DFT results

| Compound | Space group | Case | Functional | Remark | Result | measured |
|---|---|---|---|---|---|---|
| monoclinic BaCuYSe3 | P21/m | - | HSEsol | - | calculated min. direct gap 1.373 eV | - |
| orthorhombic Sc3InN4 | Pmmm | -2.4% isotropic strain within the (010) plane | HSE12 | - | calculated min. direct gap 2.207 eV | - |
| zinc-blende MgSe | - | P = 0.5 GPa | HSE06 | - | calculated min. direct gap 3.701 eV | MgSe (zinc blende, F-43m) at ambient pressure: band gap = 4.05 eV (300 K) |
| trigonal MgCd2S3 | P3m1 | -3% isotropic strain within the (0001) plane | HSE06 | - | calculated min. direct gap 2.452 eV | - |
| orthorhombic B3NP2 | Imm2 | +1.2% axial strain in the [001] direction | GW (G0W0@HSE06) | - | calculated min. direct gap 2.319 eV | - |
| rhombohedral Ga2Al2BAs5 | R3m | +1% isotropic strain within the (10-10) plane | r2SCAN50 | - | calculated min. direct gap 3.006 eV; energy relative to the unstrained structure 2.559 meV/atom; half-trace of the in-plane stress tensor (compression negative) 1.976 GPa | - |
| trigonal Al2PSb | P3m1 | ε_biax = +3% in the (0001) plane, all other strains zero | HSE06 | - | calculated min. direct gap 0.722 eV; energy relative to the unstrained structure 21.61 meV/atom; half-trace of the in-plane stress tensor (compression negative) 4.428 GPa | - |
| NaSnAs | P3m1 | - | r²SCAN | - | calculated min. direct gap 1.027 eV | NaSnAs (P63mc): smallest direct gap = 0.76 eV (powder, diffuse reflectance) |
| orthorhombic SnSi5 | Imm2 | fixed GeSi5 cell | HSE06 | - | calculated min. direct gap 0.926 eV | - |
| monoclinic HgTl2PbBr4 | C2/m | ε_biax = -2.25% in the (010) plane, all other strains zero | HSE06 | - | calculated min. direct gap 2.774 eV | - |
| Ag3AuO2 | R-3m | - | HSE06 | - | calculated min. direct gap 1.601 eV | - |
| cubic ZrAuGa | F-43m | - | DD-r2SCANH | - | calculated min. direct gap 1.050 eV | - |
| orthorhombic AsNbO4 | Cmc21 | - | B3LYP | - | calculated min. direct gap 3.993 eV | - |
| trigonal LaYCu2Se4 | P-3m1 | - | HSE06 | - | calculated min. direct gap 3.145 eV | - |
| orthorhombic WSnO4 | Pnna | ε_biax = +2.25% in the (100) plane, all other strains zero | LDA | doubtful: the cell may not be fully relaxed | calculated min. direct gap 1.762 eV | unstrained WSnO4 (β, P213): band gap = 2.7 eV (approximate) |
| tetragonal LiIn3As2Te2 | P-4m2 | - | HSE12 | - | calculated min. direct gap 1.396 eV | - |